Calculated properties

| Crystal | Space group | Case | Functional | Remark | Average volume per atom [A^3/atom] | observed |
|---|---|---|---|---|---|---|
| ordered Nb₀.₅Ta₀.₅C | P3m1, no. 156 | - | DFT (r2SCAN) | - | 14.0 | - |
| CsKCuBrCl6 | P42/mmc | - | MACE-MPA-0 (machine-learned potential) | - | 32.0 | - |
| Y₃PSb₂ | P3̄m1, no. 164 | +1.5% biaxial strain in the (0001) plane | DFT (r2SCAN) | - | 27.9 | - |
| V₂CaSrO₇ | C2, no. 5 | - | DFT (PBEsol) | - | 15.3 | - |
| SnCoMnHf | F4̄3m, no. 216 | - | HISS | - | 14.7 | - |
| AlIrO₄ | I4₁md, no. 109 | at 2.5 GPa | DFT (r2SCAN) | - | 9.7 | - |
| ordered Zn₀.₄Hg₀.₆S₀.₄Te₀.₆ | Imm2, no. 44 | at 6 GPa | GAM | - | 24.2 | - |
| NiCu₃Pd₄Mn | Fmm2, no. 42 | at 4 GPa | DFT (r2SCAN) | - | 13.0 | - |
| Al₄Ga₂N₃P₃ | Cm, no. 8 | +2% biaxial strain in the (100) plane | DFT (PBEsol) | - | 15.4 | - |
| α-krypton difluoride | I4/mmm, no. 139 | at 2 GPa | rev-vdW-DF2 | - | 16.6 | - |
| Ru₂V₃ | P4/mmm, no. 123 | +2% biaxial strain in the (110) plane | SevenNet-0 (machine-learned potential) | - | 13.8 | - |
| PtI3 | P321 | - | mBEEF | - | 35.7 | - |
| NiIr₂Ti | I4̄m2, no. 119 | - | DFT (r2SCAN) | - | 13.6 | - |
| Co₃Fe₄ | I4/mmm, no. 139 | - | SevenNet-0 (machine-learned potential) | - | 11.5 | - |
| ordered LaPd₂Ga₀.₅Al₁.₅ | P4̄m2, no. 115 | -2.4% uniaxial strain along [001] | hybrid DFT (HSE06) | - | 19.6 | - |
| GaNiRhLi | F4̄3m, no. 216 | - | DFT (r2SCAN) | - | 12.1 | - |
| ordered CdSe₀.₅Te₀.₅ | P3m1, no. 156 | - | bond-order (force field) | - | 30.7 | - |
| pyrite-type platinum pernitride | - | -1.5% biaxial strain in the (111) plane | N12 | - | 9.0 | - |
| AuAg₂Sb₄ | C2/m, no. 12 | +1% biaxial strain in the (001) plane | DFT (r2SCAN) | - | 25.1 | - |
| Pd₆FeHf | P4/mmm, no. 123 | - | DFT (r2SCAN) | not the ground state | 15.1 | - |
| ordered Sb₂Se₁.₂₅S₀.₂₅Te₁.₅ | Cm, no. 8 | +3% uniaxial strain along [100] | rev-vdW-DF2 | - | 30.0 | - |
| Ti₂TaSe₄Te₂ | P3m1, no. 156 | +2% biaxial strain in the (0001) plane | rev-vdW-DF2 | - | 24.8 | - |
| Cd₂ZnTi | P4/mmm, no. 123 | - | hybrid DFT (HSE06) | - | 18.2 | - |
| Mo | Im-3m | +2.4% uniaxial strain along [001] | AM05 | - | 15.5 | unstrained Mo (Im-3m): volume 15.59 Å³/atom (diffraction) |
| rock-salt yttrium nitride | Fm3̄m, no. 225 | - | WC | - | 14.3 | volume 14.50 Å³/atom (diffraction) |
| RuBe₄Ge | F4̄3m, no. 216 | - | optPBE-vdW | - | 9.8 | - |
| ordered Mg₀.₇₅Zn₀.₂₅O | Pmmm, no. 47 | - | PET-OMat-S+D3(BJ) (machine-learned potential) | - | 9.5 | - |
| ZnAl₂O₄ (zinc aluminate) | P4̄2m, no. 111 | - | MS-PBEl | - | 12.0 | ZnAl2O4 (Fd-3m): volume 9.44 Å³/atom (diffraction) |
| Mo₂Ta₂ZrC₅ | C2/m, no. 12 | +3% biaxial strain in the (100) plane | PET-OMat-S (machine-learned potential) | - | 11.8 | - |
| TaAs2 | C2/m | +1% biaxial strain in the (001) plane | DFT (r2SCAN) | - | 18.3 | - |
| W4IrRhAl6 | P-3m1 | - | PET-OMAD-S (machine-learned potential) | - | 14.3 | - |
| Au2ZnO4 | I41/a | - | DFT (PBEsol) | - | 12.0 | - |